Computed values

compound, space group, case, method, result, experimental value
HfTiCN, R3m, "neutral Hf vacancy, 28-atom cell", GGA-PBEsol, DOS within ~0.4 eV of EF 0.206 states/eV per atom, -
B2 NiAl, Pm-3m, "Si substituting for Al, 1 in 16", GGA-PBE, DOS within ~0.4 eV of EF 0.417 states/eV per atom, -
Cr2Ti2ZrN5, R3m, -, LDA, DOS within ~0.4 eV of EF 0.572 states/eV per atom; DOS spin polarization near EF 23.62 %; highest spin moment of any atom 2.026 μB, -
Ti2SnCN2, P3m1, "neutral Sn-on-Ti antisite (next to 6 N), 24-atom cell", GGA-PBE, DOS within ~0.4 eV of EF 0.290 states/eV per atom, -
Ni4GeSi, Pmn21, "Bi atom occupying a Si lattice site, 1 in 4", AM05, DOS within ~0.4 eV of EF 0.506 states/eV per atom, -
TaTi3Si4, Pmmm, "neutral Ti vacancy (site 1 of 3), 32-atom cell", GGA-PBE, DOS within ~0.4 eV of EF 0.613 states/eV per atom, -
Cu, Fm-3m, -, r²SCAN, DOS within ~0.4 eV of EF 0.283 states/eV per atom, -
face-centered cubic Ag, -, -, GGA-PBE, DOS within ~0.4 eV of EF 0.290 states/eV per atom; Hill-averaged shear modulus GH 28.08 GPa; Young's modulus E in the Hill approximation 76.44 GPa; elastic stiffness coefficient c11 112.0 GPa; elastic stiffness coefficient c12 81.51 GPa; elastic stiffness coefficient c44 42.21 GPa, "shear modulus = 27 GPa (approximate), Young's modulus = 75 GPa (annealed), C11 = 124 GPa (fcc, 298 K), C12 = 94 GPa (single crystal, 300 K), C44 = 46.1 GPa (A1, single crystal, 298 K, adiabatic)"
Pb2La3Ca3, R-3m, -, r²SCAN, DOS within ~0.4 eV of EF 0.762 states/eV per atom; Hill-averaged shear modulus GH 23.74 GPa; Young's modulus E in the Hill approximation 57.86 GPa; elastic stiffness coefficient c11 73.12 GPa; elastic stiffness coefficient c12 23.25 GPa; elastic stiffness coefficient c13 12.73 GPa, -
L12 InPt3, -, "Cd atom occupying an In lattice site, 1 in 8", PW91, DOS within ~0.4 eV of EF 0.683 states/eV per atom, -
InAl3C3, P-6m2, -, WC, DOS within ~0.4 eV of EF 0.258 states/eV per atom, -
Cr3Si-type AlNb3, -, "Hf atom occupying a Nb lattice site, 1 in 24", GGA-PBEsol, DOS within ~0.4 eV of EF 1.227 states/eV per atom, -